First-principles data

Q: What does HSE give for Au3SeCl [R3m]?
A: The calculated Eg is 2.71 eV.

Task: estimate the r²SCAN result for KNaCd2Bi2 [Amm2].
Answer: formation enthalpy -0.34 eV atom⁻¹

Task: estimate the r²SCAN+rVV10 result for RbLiHfF6 [F-43m].
Answer: magnetic moment 0.00 Bohr magnetons per atom

Q: What does GGA-PBE give for KNiCrF6 [F-43m]?
A: The volume per atom is 13.8 A^3/atom.

Q: What does HSE give for K2AgSb [Cmcm]?
A: The calculated direct band gap is 1.94 eV, the density ρ is 3.65 g/cc and the E_hull (compound itself excluded from the hull) is -33 meV atom⁻¹.

Task: estimate the r²SCAN result for U3ZrN4Se2 [P-3m1] (remark: the crystal is unstable).
Answer: energy released on reaction with ice 1.20 eV per molecule

Q: What does r²SCAN+U give for SmNiO2(OH) [Pmc21] (remark: 4f levels left out)?
A: The calculated direct band gap is 3.75 eV.

Q: What does GGA-PBE give for NaTiMnH6 [F-43m]?
A: The volume per atom is 7.1 A^3/atom.

Q: What does r²SCAN give for bismuth tungsten oxide [Aea2]?
A: The formation enthalpy is -1.84 eV atom⁻¹.
As measured, Bi2WO6 (Pca21) has a formation enthalpy of -1441 kJ/mol (oxide-melt solution calorimetry).

Q: What does r²SCAN give for chalcopyrite BeSiAs2?
A: The volume per atom is 18.9 A^3/atom.

Q: What does r²SCAN give for dizirconium silicide [I4/mmm]?
A: The formation enthalpy is -0.73 eV atom⁻¹.
When Zr2Si (CuAl2 type, I4/mcm) is measured, the formation enthalpy is -50 kcal/mol (298 K).

Q: What does r²SCAN give for K2WTcO6 [Fm-3m]?
A: The formation enthalpy is -2.15 eV atom⁻¹.

Q: What does r²SCAN+rVV10 give for lanthanum oxide iodide [P4/nmm]?
A: The rigidity modulus is 23 GPa and the tensile modulus is 56 GPa.

Task: estimate the r²SCAN+U fit to orders result for Ba2SrCr2O8 [P1].
Answer: magnon bandwidth from energy mapping 25 meV, Weiss constant from a fit to ordered spin states 27 K and spin-wave stiffness D from energy mapping 43 meV Å²

Q: What does r²SCAN+rVV10 give for HgAu2S2 [P212121]?
A: The density ρ is 9.60 g/cc, the E_hull (compound itself excluded from the hull) is -7 meV atom⁻¹ and the cohesive energy of the solid is 3.04 eV atom⁻¹.

Q: What does r²SCAN+U give for CaMn3GeO8 [Cm]?
A: The magnetic moment is 0.00 Bohr magnetons per atom.